| Formula | Space group | Case | Functional | Result | measured |
|---|---|---|---|---|---|
| AgCrTe2 | R-3m | (11-20) surface, 7.9 Å film | r²SCAN | net magnetic moment μ 0.75 μ_B/atom | - |
| mercuric cyanamide | P2$_{1}$/c | - | HSE06 | calculated largest E$_{g}$ near the Fermi energy 2.989 eV; calculated energy of the lowest unoccupied state relative to the highest occupied state 2.989 eV | - |
| anhydrous magnesium sulfate | I4$_{1}$/amd | (110) facet, 11.6-Å-thick slab | HSE06 | calculated smallest valence-to-conduction band gap at the same k-point 7.176 eV | - |
| Zn$_{5}$MgHg$_{2}$Cd$_{2}$Se$_{10}$ | Pm | - | PET-OMAD-S (machine-learned potential) | G$_{VRH}$ 19.41 GPa; VRH-averaged elastic modulus E 52.06 GPa; frequency of the highest optical mode at Γ in the computed cell 297.7 cm⁻¹; ΔE$_{mix}$ vs. R3m CdHgZn$_{3}$Se$_{5}$ and R3m CdHgMg$_{3}$Se$_{5}$ 3.241 meV/atom; polycrystalline Poisson's ratio ν (Hill average) 0.341; longitudinal acoustic velocity (polycrystalline average) 3.713 km s⁻¹ | - |
| alpha-silver gallate | R-3m | $\mathrm{Au_{Ga}}$, 1 out of 7 | M05-2X | calculated largest E$_{g}$ near the Fermi energy 5.255 eV; calculated energy of the lowest unoccupied state relative to the highest occupied state 5.255 eV; total magnetic moment per cell 2 μ_B; largest atomic spin magnetic moment 0.959 μ_B | undoped AgGaO2 (3-layer polytype, R-3m): band gap = 2.5 eV (powder, diffuse reflectance) |
| In$_{2}$Pd$_{9}$Y | P4/mmm | neutral $\mathrm{N_{i}}$, 24-site supercell | HSE06 | DOS within ~0.4 eV of E$_{F}$ 0.259 states/eV per atom | - |
| GaY$_{4}$LaSe$_{4}$ | Cm | - | PET-OMAD-S (machine-learned potential) | transverse sound velocity v$_{t}$ of the polycrystalline aggregate 2.373 km s⁻¹; Debye temperature Θ$_{D}$ from the average sound velocity 271.9 K | - |
| CuAgSr | - | thin (11-20)-oriented layer, ca. 11 Å thick, outermost silver exchanged for palladium | BLYP | WF 2.48 eV | - |